Computed values

Cr₃N₆NbTi₂ in P3m1 | PET-OMat-S (machine-learned potential) | lowest ω_opt(Γ) (< 0 if imaginary): 89.91 cm⁻¹
In₂NZn in Cmcm, +1.5% [100] uniaxial strain | MACE-MPA-0 (machine-learned potential) | V/N: 18 Å3/atom
In₂SeTe in P6̄m2, P6̄m2-ordered, unlike-pair fraction 0% | PET-MAD-S 1.6+D3(BJ) (machine-learned potential) | V/N: 32 Å3/atom
F₆InKLi₂ in R3̄ | SevenNet-0 (machine-learned potential) | V/N: 16 Å3/atom
InRh₆V in P4/mmm | MACE-MPA-0 (machine-learned potential) | lowest ω_opt(Γ) (< 0 if imaginary): 96.82 cm⁻¹
SnTe in Pnma | PBEsol | onset of the high-absorption region (α ≥ 10/μm): 0.812 eV | reflectance R at λ = 589 nm: 63.52 % | n(589 nm): 4.045 | optical constant k at λ = 589 nm: 4.348 | n(193 nm): 0.899 | optical constant k at λ = 193 nm: 2.078; vs experiment: SnTe (Fm-3m): refractive index = 6.5
AlFe₅Si₄ in P4/mmm | PBEsol+SOC | near-Fermi-level density of states (DOS, window half-width ≈ 0.2 eV): 0.348 states/eV per atom
CeAu2Ga2 in I4/mmm | LDA | V/N: 19 Å3/atom
Ga₂S₃SeTl₂ in R3m | r²SCAN+D3(BJ) | average electron effective mass: 0.11 m_e
COS in R3m, at 3 GPa | r²SCAN+rVV10 | V/N: 16 Å3/atom
RuCoIr6 in P4/mmm, at 10 GPa | r2SCAN | volumetric change: -2.578 %
tetragonal Si₂Y, +2.4% biaxial strain parallel to (001) | r²SCAN+D3(BJ) | V/N: 19 Å3/atom; vs experiment: unstrained Si2Y (P6/mmm): volume = 17.53 Å³/atom (diffraction)
C₆H₂Cl₂O₄ in P2₁/c, -2% biaxial strain parallel to (001) | LDA | calculated direct gap Eg,dir: 0.945 eV
CuPtNiGa in P4/nmm | PBEsol (remark: without LO-TO splitting) | top zone-centre optical mode: 243 cm⁻¹
IrMn in P4/mmm | BLYP+SOC | near-Fermi-level density of states (DOS, window half-width ≈ 0.4 eV): 0.996 states/eV per atom | maximum local spin moment: 2.001 μ_B | max. abs. orbital moment on a single atom: 0.097 μ_B
Al₅AsN₂P₂ in I4̄m2 | PBEsol | formation enthalpy: -0.6 eV atom⁻¹